{"formula": "HfPd3", "sg": "R-3m, rhombohedral", "observed": "HfPd3 (P63/mmc): volume = 15.57 Å³/atom (diffraction)", "xc": "r²SCAN", "average volume per atom [Å^3/atom]": 15.8}
{"formula": "BaCuBi2", "sg": "Cmcm, orthorhombic", "xc": "r²SCAN+rVV10", "average volume per atom [Å^3/atom]": 29.9}
{"formula": "Cu3GaS4", "sg": "I-42m", "xc": "r²SCAN", "average volume per atom [Å^3/atom]": 17.9}
{"formula": "Y3MgAgAu2Cd2", "sg": "Amm2", "xc": "r²SCAN", "average volume per atom [Å^3/atom]": 22.6}
{"formula": "Ni3Co2Se8", "sg": "C2/m, monoclinic", "xc": "r²SCAN", "average volume per atom [Å^3/atom]": 17.7}
{"formula": "Y3IrAl3Ge2", "sg": "P-62m", "xc": "r²SCAN", "average volume per atom [Å^3/atom]": 19.7}
{"formula": "Ti6Bi2N", "sg": "P-3m1, trigonal", "xc": "r²SCAN", "average volume per atom [Å^3/atom]": 16.8}
{"formula": "LaIn2Pb", "sg": "P4/mmm, tetragonal", "xc": "r²SCAN", "average volume per atom [Å^3/atom]": 28.1}
{"formula": "VPdAu2", "sg": "P21/m, monoclinic", "xc": "r²SCAN", "average volume per atom [Å^3/atom]": 16.1}
{"formula": "Y2NbFeSi2", "sg": "P-4m2, tetragonal", "xc": "r²SCAN", "average volume per atom [Å^3/atom]": 19.7}
{"formula": "Na4UTe5", "sg": "I4/m, tetragonal", "xc": "r²SCAN+rVV10", "average volume per atom [Å^3/atom]": 31.3}
{"formula": "RhIrZnGa", "sg": "F-43m, cubic", "xc": "r²SCAN", "average volume per atom [Å^3/atom]": 13.5}
{"formula": "Ce2UNpN4", "sg": "P2/m, monoclinic", "xc": "r²SCAN", "average volume per atom [Å^3/atom]": 15.6}
{"formula": "MgCu4Zn3", "sg": "P4/mmm, tetragonal", "xc": "r²SCAN", "average volume per atom [Å^3/atom]": 13.0}
{"formula": "C6H6CaCl2N2O", "sg": "Pc", "observed": "volume = 13.49 Å³/atom (293 K, diffraction)", "xc": "r²SCAN+rVV10", "average volume per atom [Å^3/atom]": 13.0}
{"formula": "K2Cu2TeO6", "sg": "C2/m, monoclinic", "xc": "r²SCAN+U", "average volume per atom [Å^3/atom]": 14.2}
{"formula": "Sc6RuSb2", "sg": "P-62m, hexagonal", "xc": "r²SCAN", "average volume per atom [Å^3/atom]": 22.3}
{"formula": "Zr2CuGe4", "sg": "Cmcm, orthorhombic", "xc": "r²SCAN", "average volume per atom [Å^3/atom]": 17.2}
{"formula": "RbNa2MnI6", "sg": "P1, triclinic", "xc": "r²SCAN+U+rVV10", "average volume per atom [Å^3/atom]": 38.9}
{"formula": "K3ErSi3O8(OH)2", "sg": "Pnma", "observed": "volume = 13.73 Å³/atom (293 K, diffraction)", "xc": "r²SCAN", "average volume per atom [Å^3/atom]": 13.6}
{"formula": "La2RhCuAu", "sg": "P21/m, monoclinic", "xc": "r²SCAN", "average volume per atom [Å^3/atom]": 23.2}
{"formula": "Ca3Cu2Br8", "sg": "C2/m, monoclinic", "xc": "r²SCAN+rVV10", "average volume per atom [Å^3/atom]": 29.0}
{"formula": "MnSn2TeO8", "sg": "Cmmm, orthorhombic", "xc": "r²SCAN+U", "average volume per atom [Å^3/atom]": 11.9}
{"formula": "MgCuSi", "sg": "Imm2, orthorhombic", "xc": "r²SCAN", "average volume per atom [Å^3/atom]": 15.1}